{"compound": "2H-silicon carbide", "system": "-2% (0001) biaxial strain", "method": "DFT (r2SCAN)", "calculated lowest direct band-gap energy E_dir [eV]": 4.772, "expt.": "unstrained SiC (3C, F-43m): smallest direct gap 6.0 eV (298 K)"}
{"compound": "Ge3Sn3N8", "space_group": "Pm", "method": "mBJ", "conduction-band effective mass [m_e]": 0.23}
{"compound": "Zn2YNbO6", "space_group": "Cc", "method": "MACE-MPA-0 (machine-learned potential)", "bulk modulus B [GPa]": 112}
{"compound": "AuCu₂Sn", "space_group": "Amm2", "system": "(001) in-plane biaxial strain of +1%, no out-of-plane cell relaxation", "method": "PET-OMat-S (machine-learned potential)", "total energy per atom referenced to zero strain [meV atom⁻¹]": 2.158, "average in-plane stress (tensile positive) [GPa]": 2.019}
{"compound": "Zr3Ge3N8", "space_group": "R3", "method": "DFT-PBEsol", "ΔEf [eV atom⁻¹]": -0.74}
{"compound": "Li₂TaNbO₆", "space_group": "R-3", "system": "-2.4% uniaxial deformation along [0001]", "method": "DFT-PBEsol", "remark": "doubtful", "directional harmonic mean hole mass ⟨1/mh*⟩⁻¹ [m_e]": 0.820}
{"compound": "tantalum", "space_group": "Im-3m", "system": "under an applied pressure of 2 GPa", "method": "DFT-PBE", "N(E) within ~0.2 eV of EF [states/eV per atom]": 1.334, "average Fermi velocity [10⁵ m/s]": 5.950}
{"compound": "In₂Ga₅AlN₈", "space_group": "P3m1", "method": "DFT (r2SCAN)", "remark": "doubtful: it includes the strain energy of another functional's geometry", "ΔEf [eV atom⁻¹]": -0.54}
{"compound": "face-centered cubic Hg", "space_group": "Fm-3m", "method": "DFT-PBEsol", "remark": "doubtful: it includes the strain energy of another functional's geometry", "total energy with respect to the P6/mmm structure [meV atom⁻¹]": 58.76}
{"compound": "AgIn2", "space_group": "I4/mmm", "system": "at 1.5 GPa", "method": "DFT (LDA)", "atomic volume [Å³/atom]": 20.6, "expt.": "AgIn2 (I4/mcm) at ambient pressure: volume 22.17 Å³/atom (diffraction)"}
{"compound": "infinite-layer SrFeO₂", "system": "AFM stacking of FM (001) layers", "method": "DFT-PBE", "atomic volume [Å³/atom]": 13.8, "expt.": "SrFeO2 (P4/mmm): volume 13.84 Å³/atom (diffraction)"}
{"compound": "Ge₅Si₇", "space_group": "P3m1", "method": "hybrid DFT (HSE06)", "calculated lowest direct band-gap energy E_dir [eV]": 0.988}